| Crystal | Space group | System | Theory | Result | experimental value |
|---|---|---|---|---|---|
| Ru3IrO8 | #10 | - | r2SCAN | lattice constant a 4.486 Å; lattice constant b 3.133 Å; lattice constant c 8.975 Å; density 8.207 g/cm³; mean distance to the nearest neighbour 1.940 Å; β of the conventional cell 90.03 ° | - |
| ScGeSbTe4 | #8 | - | rev-vdW-DF2 | lattice constant a 7.249 Å; lattice constant b 4.183 Å; lattice constant c 14.03 Å; density 5.939 g/cm³; mean distance to the nearest neighbour 2.913 Å; mean distance from Te to its 3 nearest neighbours 2.921 Å | - |
| olivine-type Mg2SnS4 | - | - | PBE | lattice constant a 13.10 Å; lattice constant b 7.594 Å; lattice constant c 6.269 Å | a = 12.967, b = 7.511, c = 6.226 Å (single crystal, 296 K, single-crystal X-ray diffraction, on the paper's own axes) |
| HfS2 | - | atomically thin sheet | PBEsol | lattice constant a 3.491 Å; height between the outermost atoms 3.130 Å | - |
| MgTiCu2 | #123 | - | PBE | lattice constant a 3.100 Å; lattice constant c 6.319 Å; density 5.447 g/cm³; mean distance to the nearest neighbour 2.664 Å; shortest distance between two atoms 2.624 Å | - |
| SrPd2As2 | P2/m | - | r2SCAN | lattice constant a 4.292 Å; lattice constant b 4.294 Å; lattice constant c 5.494 Å | - |
| TbYFe4 | F-43m | Hf substituting for Y, 1 in 4 | PBEsol | lattice constant a 7.062 Å; mean distance from the doped site to its 16 nearest neighbours 2.920 Å; change in volume per atom -1.331 % | - |
| Si3GeO8 | #1 | substitutional gallium on the silicon site (Ga_Si) (site 1 of 3), 1 in 6 | PBE | lattice constant a 5.060 Å; lattice constant b 7.200 Å; lattice constant c 7.341 Å; mean distance from the doped site to its 4 nearest neighbours 1.839 Å; change in volume per atom 2.332 % | - |
| Ta3VO10 | Amm2 | - | PBEsol | lattice constant a 7.010 Å; lattice constant b 7.033 Å; lattice constant c 9.287 Å | - |
| CdHgSeTe | #25 | substitutional chlorine on the tellurium site (Cl_Te), 25% Cl | PBE | lattice constant a 4.528 Å; lattice constant b 4.584 Å; lattice constant c 6.553 Å; mean distance from the doped site to its 4 nearest neighbours 3.088 Å; change in volume per atom 1.855 % | - |
| HfZrN2 | #187 | - | PBE | lattice constant a 3.174 Å; lattice constant c 5.471 Å; density 10.36 g/cm³; mean distance to the nearest neighbour 2.281 Å; shortest distance between two atoms 2.275 Å | - |
| Ga4Se3S | #156 | substitutional arsenic on the sulfur site (As_S), 1 in 4 | PBE+D3(BJ) | lattice constant a 3.762 Å; lattice constant c 15.44 Å; mean distance from the doped site to its 3 nearest neighbours 2.427 Å; change in volume per atom -0.063 % | - |
| RuIrPtNiAl4 | Pmmm | Au substituting for Pt, 1 in 4 | PBEsol | lattice constant a 3.011 Å; lattice constant b 5.839 Å; lattice constant c 5.992 Å; mean distance from the doped site to its 14 nearest neighbours 2.813 Å; change in volume per atom 0.717 % | - |
| CoCuAl | #216 | substitutional silver on the copper site (Ag_Cu), 1 in 8 | PBEsol | lattice constant a 5.515 Å; mean distance from the doped site to its 8 nearest neighbours 2.520 Å; change in volume per atom 2.509 % | - |
| NbWS2Se2 | #187 | substitutional iodine on the sulfur site (I_S), 1 in 8 | PBE+D3(BJ) | lattice constant a 3.297 Å; lattice constant c 12.47 Å; mean distance from the doped site to its 3 nearest neighbours 2.765 Å; change in volume per atom 1.779 % | - |
| C14 Laves phase TaFe2 | - | substitutional zinc on the iron site (Zn_Fe) (site 2 of 2), 12.5% Zn | PBEsol | lattice constant a 4.745 Å; lattice constant c 7.842 Å; mean distance from the doped site to its 6 nearest neighbours 2.430 Å; change in volume per atom 3.446 % | - |